Calculated properties

Task: estimate the HSE06 hybrid DFT result for CaLa4ON4 (Imm2).
Answer: theoretical least direct gap 1.54 eV, density 6.22 g/cm³ and energy above competing phases 31 meV/atom

Q: What does r²SCAN+rVV10 give for Tl2HgTiSe4 (I-42m)?
A: The volume is 26.8 Å³/atom.

Q: What does r²SCAN+rVV10 give for Gd(NH2)3 (P6322)?
A: The volume is 9.3 Å³/atom.

Task: estimate the r²SCAN+rVV10 result for CuGaI4 (Pc).
Answer: magnetic moment 0.00 μB/atom

Q: What does DFT (PBE) give for Co3Zn (P63/mmc)?
A: The density is 8.71 g/cm³, the energy above competing phases is 75 meV/atom, the cohesive energy is 3.99 eV/atom and the states at Fermi level is 1.35 per eV per atom.

Q: What does RPBE give for Rb2NiMnBr6 (Fm-3m) (compare: mixture)?
A: The volume in RPBE is 31.18 Å³ per atom, the formation energy in RPBE is -1.025 eV per atom and the largest moment on an atom in RPBE is 4.29 μB.

Q: What does DFT-LDA give for Ru2As (Pnma) (compare: mixture)?
A: The volume in LDA is 13.43 Å³ per atom and the formation energy in LDA is -0.082 eV per atom.

Q: What does BEEF-vdW give for LiNi2H3 (C2/c) (compare: mixture)?
A: The formation energy in BEEF-vdW is -0.087 eV per atom, the spread of the formation energy over BEEF-vdW's ensemble is 0.065 eV per atom, the spread of the energy above the mixture of its competing phases is 66 meV per atom and the share of the ensemble in which it lies below the mixture of its competing phases is 26 %.

Task: estimate the r2SCAN meta-GGA result for PrMg5Pt3 (Amm2).
Answer: spin polarisation of the current, negative for the minority spin 0.0 %

Task: estimate the r2SCAN meta-GGA result for Lu10Mn12CuC18 (Cm) (remark: the magnetic order is undecided).
Answer: largest atomic moment 4.10 μB, magnetisation 0.06 T, size of the spin polarisation at Fermi level 25 % and lead of parallel spins over the best other order -8 meV per magnetic atom

Task: estimate the r2SCAN meta-GGA result for TlBa2TaO6 (Fm-3m).
Answer: density 8.38 g/cm³ and cohesive energy 5.79 eV/atom

Task: estimate the G₀W₀@r²SCAN result for Si5P4H10 (P1) (start: r²SCAN).
Answer: least direct gap by G0W0 from r2SCAN 5.19 eV and excess of the least direct gap over the band gap by G0W0 from r2SCAN 0.11 eV

Task: estimate the r2SCAN meta-GGA result for Sc2AlSiB2C2 (P3m1).
Answer: formation energy -0.47 eV/atom

In the lab, MnNiSi (orthorhombic Co2P type, Pnma) shows a saturation moment per atom of 0.837 μB (powder, Faraday method).
Task: estimate the DFT (PBE) result for MnNiSi (F-43m).
Answer: largest atomic moment 2.86 μB, magnetisation 0.86 T, size of the spin polarisation at Fermi level 100 % and lead of parallel spins over the best other order 139 meV per magnetic atom

Measurements on CdSe (P63mc) find a volume of 28.05 Å³/atom (diffraction).
Task: estimate the DFT (PBEsol) result for rock-salt cadmium selenide.
Answer: volume 22.3 Å³/atom

Task: estimate the r2SCAN meta-GGA result for BaAuAs (P63/mmc).
Answer: volume 27.6 Å³/atom